DFT results

UMg₂Na₃S₆ in #12
functional: r²SCAN
mean atomic volume: 20.7 Å³/atom

ErO(OH) in P21/m
functional: r²SCAN
mean atomic volume: 10.6 Å³/atom

Cs2WI6 in Fm-3m
functional: r²SCAN+U+rVV10
mean atomic volume: 41.9 Å³/atom

CaRh2Ga9 in P6/mmm
functional: r²SCAN
mean atomic volume: 18.0 Å³/atom

Mg14GaBi in P-6m2
functional: r²SCAN
mean atomic volume: 22.4 Å³/atom

K₅CsAt₆ in #12
functional: r²SCAN+rVV10
mean atomic volume: 48.6 Å³/atom

Ni₈Fe₂Si in #12
functional: r²SCAN
mean atomic volume: 10.8 Å³/atom

C8H18MnN16O6 in P-1
functional: r²SCAN+rVV10
mean atomic volume: 9.3 Å³/atom

C₆H₆AgNO₄ in #14
functional: r²SCAN+rVV10
mean atomic volume: 9.4 Å³/atom
lab value: volume = 9.99 Å³/atom (296 K, diffraction)

PdMnS₂ in #166
functional: r²SCAN
mean atomic volume: 17.7 Å³/atom

Sr3Zn4Sn4 in Immm
functional: r²SCAN
mean atomic volume: 26.6 Å³/atom

Ag₂S in #129
functional: r²SCAN
mean atomic volume: 22.6 Å³/atom
lab value: Ag2S (P21/c): volume = 17.97 Å³/atom (diffraction)